Simulation summary

## Cs2W3O12Te [P63, no. 173]
HSE results
calculated band gap: 4.14 eV

## Cr2MgO4 [Fd-3m, no. 227]
optB88-vdW results
remark: in its own antiferromagnetic order
magnetic moment: 0.00 μB per atom

## La2S3 [Pnma]
vdW-DF3-opt2 results
formation energy: -2.33 eV per atom
experiment: formation enthalpy = -1287 kJ/mol (orthorhombic)

## IrAs3 [Im-3, no. 204]
HSE06, corrected for spin-orbit coupling results
calculated band gap: 0.78 eV

## CuSr2O2Cl2 [I4/mmm, no. 139]
PBE0 results
remark: in its own antiferromagnetic order
magnetic moment: 0.00 μB per atom

## rock-salt CsH [Fm-3m, no. 225]
r²SCAN results
formation energy: -0.25 eV per atom
experiment: formation enthalpy = -49.9 kJ/mol (NaCl type, 298 K)

## orthorhombic BaBr2
vdW-DF3-opt2 results
calculated least direct gap: 4.09 eV

## lacunar spinel Nb4GaS8
HSEsol results
formation energy: -1.20 eV per atom

## γ-CsPbI3 [Pnma]
B3LYP results
formation energy: -1.20 eV per atom
experiment: formation enthalpy = -538.9 kJ/mol (solution calorimetry in DMSO)

## skutterudite Os4LaSb12
vdW-DF2 results
volume: 27.3 Å³ per atom

## monticellite (MgCaSiO4)
vdW-DF3-opt2 results
lattice constant a: 11.077 Å
lattice constant b: 6.368 Å
lattice constant c: 4.836 Å
experiment: a = 11.105, b = 6.381, c = 4.821 Å (diffraction, on the paper's own axes)

## rock-salt ZrC [Fm-3m, no. 225]
r²SCAN results
lattice constant a: 4.712 Å
experiment: a = 4.698 Å (cubic)

## D023 Al3Hf [I4/mmm, no. 139]
HSE results
formation energy: -0.45 eV per atom
experiment: formation enthalpy = -148 kJ/mol (give or take 0.021, at 300 K, by direct drop calorimetry)

## Ba3Sr2Ti5O15 [C2/m], on the r2SCAN structure
LAK results
calculated band gap: 2.33 eV
experiment: Ba0.6Sr0.4TiO3 (alloy, Pm-3m): optical gap = 3.1 eV (ceramic, UV-vis absorption)

## double perovskite NbGdBa2O6 [I4/m, no. 87]
r2SCAN+D4 results
spin moment of Gd: 6.84 μB

## cubic Mg2Ge
HSE results
lattice constant a: 6.379 Å
experiment: a = 6.38 Å (antifluorite, 298 K)